* CdHgSeTe in P3m1: Stillinger-Weber (force field) lowest optical phonon at the zone centre (negative if imaginary) 50.72 cm⁻¹
* LaLuTe6, free-standing 2D crystal, +2.4% biaxial strain in its plane: DFT (PBE) (remark: doubtful) density of states within about 0.2 eV of the Fermi level 0.356 states/eV per atom
* Fe2PtPd in I4/mmm: DFT (PBEsol) density of states within about 0.2 eV of the Fermi level 0.636 states/eV per atom, mean Fermi velocity 4.476 10⁵ m/s, spin polarisation near the Fermi level -44.93 %, largest spin moment on one atom 2.872 μB, Drude plasma energy (mean over directions) 6.157 eV, Drude plasma energy (in the basal plane) 6.275 eV
* BiSb5Se9, free-standing 2D crystal, +2.4% uniaxial strain in its plane, at right angles to a shortest lattice vector, other dimensions held: DFT (PBEsol) electron effective mass 0.11 m_e
* SnMgO2 in P4mm, at 3 GPa: PBE+D3(BJ) hole mass (harmonic mean over directions) 0.694 m_e
* TiW2TaSi4 in Pmm2: rVV10 density of states within about 0.2 eV of the Fermi level 0.445 states/eV per atom
* O5Ta2 in C2/m, started as C2/m: MACE-MPA-0+D3(BJ) (machine-learned potential) formation energy -2.99 eV/atom [experimental value: O5Ta2 (β): formation enthalpy -3.029 eV/atom (powder, 298.15 K, combustion bomb calorimetry)]
* ordered AlAs0.5Sb0.5 in P-4m2: DFT (PBE) hole mass (harmonic mean over directions) 0.173 m_e, shear modulus (Hill average) 33.40 GPa, Young's modulus (Hill average) 83.83 GPa, elastic constant C11 107.6 GPa, elastic constant C12 21.95 GPa
* Hf2NbSi8Ti in Pmm2: r2SCAN meta-GGA density of states within about 0.4 eV of the Fermi level 0.314 states/eV per atom
* GeHf2O8Si in I-4m2: DFT (PBE) electron effective mass 0.56 m_e
* CoNi4Si10 in I4/mmm: PET-OMat-S (machine-learned potential) (remark: without LO-TO splitting) highest zone-center phonon 394 cm-1
* MnO6Sr2Ti in P4/mmm, at 12 GPa: PBE+U (remark: not the ground state) computed band gap 0.00 eV
* BaF6Ge in R-3m, +1.6% biaxial strain in the (0001) plane: TPSS energy relative to the unstrained cell -1.306 meV/atom, mean in-plane stress, positive in tension 1.473 GPa
* BaCaO6Sn2 in P4/mmm: DFT (PBE) computed band gap 0.36 eV
* Ga3NP2 in P3m1: DFT (PBEsol) density 4.616 g/cm³, mean distance to the nearest neighbour 2.153 Å, lattice constant a 3.638 Å, lattice constant c 8.950 Å, mean distance from the P site to its 4 nearest neighbours 2.297 Å
* 14H-CSi in P3m1, +3% biaxial strain in the (10-10) plane: revPBE computed smallest direct gap 2.816 eV [experimental value: unstrained CSi (3C, F-43m): smallest direct gap 5.8 eV (X5v-X1c critical point transition, assigned with band calculation, reflectivity)]
* ringwoodite (Mg2O4Si), +2% uniaxial strain along [001], other dimensions held: HSE06@PBE computed smallest direct gap 6.698 eV [experimental value: unstrained Mg2O4Si (forsterite, Pnma): band gap 8.8 eV]
* TiZn in P-6m2: MACE-MPA-0 (machine-learned potential) energy relative to the CsCl type structure 186.9 meV/atom
* rutile SnO2 in P42/mnm, started as rutile: r2SCAN meta-GGA volume 12.1 Å³/atom [experimental value: volume 11.97 Å³/atom (diffraction)]
* ordered Ge0.25Si0.75O2 in C2: SevenNet-0+D3(BJ) (machine-learned potential) formation energy -2.56 eV/atom
* Pb4SSe3 in P4/mmm: DFT (PBEsol) (remark: doubtful: the gap is so narrow that the bands may be crossed or inverted) computed smallest direct gap 0.123 eV
* ScCoSi in Pnma: MACE-MPA-0 (machine-learned potential) volume 14.6 Å³/atom
* GaPb3 in P6_3/mmc, +2% biaxial strain in the (0001) plane: DFT (PBE) density of states within about 0.2 eV of the Fermi level 0.584 states/eV per atom, mean in-plane stress, positive in tension 1.240 GPa
* GeSi2N4 in Pm, -2% uniaxial strain along [010]: HSE06+D3(BJ) computed band gap 5.52 eV
* AlRu8Ta3 in R3m: revPBE density of states within about 0.4 eV of the Fermi level 1.083 states/eV per atom
* NiW2 in I4/mmm: r2SCAN meta-GGA computed band gap 0.00 eV
* Fe2Ni5Pt in P4/mmm: DFT (PBEsol) volume 11.3 Å³/atom
* TmAs in Fm-3m, on the lattice of TmSb: DFT (PBEsol) (remark: without LO-TO splitting) highest zone-center phonon 113 cm-1
* CrMo2N6Ta3 in P3m1, +1% biaxial strain in the (0001) plane: r2SCAN meta-GGA computed band gap 0.00 eV
* GaIn2O6Sc in R3, +2% biaxial strain in the (0001) plane, other dimensions held: DFT (PBE) computed band gap 1.88 eV
* Sc3BN4 in P3m1: GW (G0W0@PBE) computed smallest direct gap 3.289 eV
* rhombohedral CdO3Sn: SCAN computed band gap 1.62 eV [experimental value: band gap 3.07 eV (ilmenite)]